DFT results

C6H8O2 (C2/c), at 2 GPa; HSE06+D3(BJ); computed E_gap: 3.34 eV
double perovskite Ba2YSbO6 (Fm-3m), +4.5% shear strain between [110] and [001]; r2SCAN0; computed E_gap: 6.95 eV
ferroelectric LiNbO3 (R3c); RS-DDH; computed E_gap: 5.16 eV [lab value: optical gap 3.8 eV (optical absorption)]
Ca4Fe4P4CN3 (I4mm); HSE06 hybrid DFT; computed E_gap: 0.00 eV
Mo3S4Se2 (Cm), (001) in-plane biaxial strain of +1.5%; r2SCAN+rVV10; computed E_gap: 1.06 eV
CdAg2C2O6 (P-3); rev-vdW-DF2; computed E_gap: 1.48 eV
ScIr2Ga (Fm-3m); HSE06 hybrid DFT; computed E_gap: 0.00 eV
NiO (R-3m), uniaxial [1-100] strain of +0.75%; RS-DDH (remark: doubtful: the step to a band edge, which was taken from another method's bands, may not hold here); computed E_gap: 2.78 eV [lab value: unstrained NiO (R-3m): band gap 4.0 eV (powder, O K-edge x-ray emission and absorption)]
TiTe3Se (Ama2), with the lattice vectors of HfTe3Se; HSE06 hybrid DFT; computed E_gap: 0.00 eV
In2GaP2As (Imm2); WC; computed E_gap: 0.36 eV
CsHgInCl6 (P312); evGW@r2SCAN; computed E_gap: 6.11 eV
C24H18N6 (P-1); rev-vdW-DF2; computed E_gap: 0.19 eV
MgZnSn2As4 (C2); r2SCAN0; computed E_gap: 1.82 eV
FrMnBi (P4/nmm), with the lattice vectors of FrMnSb; SCAN0; computed E_gap: 1.72 eV
Zn3HgS3Se (Amm2); HSE06 hybrid DFT; computed E_gap: 2.00 eV
Mo3Se5Te (Cm); mTASK; computed E_gap: 1.24 eV
In2PAs (Pm), +1.5% equibiaxial strain in (100), other strain components zero; GGA-PBEsol; computed E_gap: 0.00 eV
Sc2Si3Ge (Pm); HISS; computed E_gap: 0.00 eV
Pd3Si4 (R-3m); DFT-LDA; computed E_gap: 0.00 eV
PbSi2C2 (R3m); LDA (VWN); computed E_gap: 0.00 eV
TaMo2B2 (P4/mbm), (001) in-plane biaxial strain of +2.4%; HISS; computed E_gap: 0.00 eV
LiFeBr2I2 (C2), (001) in-plane biaxial strain of -0.75%; HSE06 hybrid DFT; computed E_gap: 2.64 eV
Cs2TaOBr5 (I4mm); GW (G0W0@HSE06); computed E_gap: 4.89 eV
Mo4GaC2P (P-6m2); r2SCAN meta-GGA; computed E_gap: 0.00 eV
Ti5Se3S (Cm); SCAN; computed E_gap: 0.00 eV
KMn2F7 (Cmmm); HSE06 hybrid DFT (remark: doubtful); computed E_gap: 2.18 eV
Ba3Bi2O7 (I4/mmm); mBEEF; computed E_gap: 0.00 eV
Ag3LaGa2O6 (C2/m), uniaxial [100] strain of +2%; HSE06 hybrid DFT; computed E_gap: 2.22 eV
HI3 (P2_1/m), at 3 GPa; sX-LDA; computed E_gap: 0.74 eV
C12H28NiP2Se4 (P2_1/c), at 1.5 GPa; r2SCAN meta-GGA; computed E_gap: 1.30 eV
Pb4H6Cl10Si4 (P-1), at 3 GPa; HISS; computed E_gap: 2.66 eV
BaGeAs2O8 (C2/m), (001) in-plane biaxial strain of +1.6%; HSE06 hybrid DFT; computed E_gap: 4.79 eV